Calculations on MgAuIn intermetallic [F4̄3m] with HISS yield a volume of 22.5 Å³/atom.
Calculations on TeAsCl [P6₃mc] with HSE06+D3 yield a volume of 26.8 Å³/atom.
Calculations on titanium palladium arsenide (Ti₆PdAs₂) [P6̄2m] with r2SCAN+SOC yield a volume of 16.2 Å³/atom.
Calculations on MoRh₃Ga₂ intermetallic [P4/mmm] with PET-OMat-S (machine-learned potential) yield a volume of 14.2 Å³/atom.
Calculations on HfZr₄ intermetallic [Immm] (+1% biaxial strain in the (010) plane) with r2SCAN yield a volume of 23.2 Å³/atom.
Calculations on Li₂YInSeS₃ [Pm] with vdW-DF-cx yield a volume of 20.1 Å³/atom.
When unstrained NiSi (Pnma) is measured, the volume is 12.09 Å³/atom (diffraction). Calculations on ε-FeSi-type NiSi (-2.4% uniaxial strain along [111]) with HSE06 yield a volume of 11.0 Å³/atom.
With r2SCAN, we obtain for Sr₂Au intermetallic [Pnnm] (+1.2% biaxial strain in the (010) plane) a volume of 42.1 Å³/atom.